Simulation summary

C9Fe3O9Te2 [P-1], 0.5 GPa by r2SCAN+rVV10+SOC → calculated band gap 1.9 eV
CaY3Al8 [R3m], ε_biax = -1% in the (0001) plane by r2SCAN meta-GGA → strain normal to the (0001) plane 0.582 %
CuVF6 [R-3] by HSE06 hybrid DFT → calculated band gap 1.0 eV
Ni2PdSn2 [P3m1] by DFT (PBEsol) → density of states within about 0.2 eV of the Fermi level 0.447 states/eV per atom
AlSiO3 [P-31m], -2% [1-100] uniaxial strain by r2SCAN meta-GGA → volume 11 Å³ per atom
GeSi2 [P3m1] by PET-MAD-S 1.6 (machine-learned potential) → energy of formation 0.0 eV per atom
A15 Mo3Pt [Pm-3n] by MEAM (force field) → volume 15 Å³ per atom [experimental value: volume 15.50 Å³/atom (diffraction)]
KAuCdS2 [P2/c], uniaxial strain ∥ [100]: +1%, transverse dimensions constant by HSE06 hybrid DFT → mean electron mass 0.41 electron masses
TaVSi [P4/nmm] by LAK → volume 15 Å³ per atom
FeNi2B [Pnma], ε_biax = +1% in the (001) plane by TM → net moment 0.7 μB per atom
C10H6O6 [C2/c], 1.5 GPa by DD-PBE0 → calculated smallest direct gap 4.592 eV
Bi2InS4I [C2/m] by TASK → calculated band gap 2.1 eV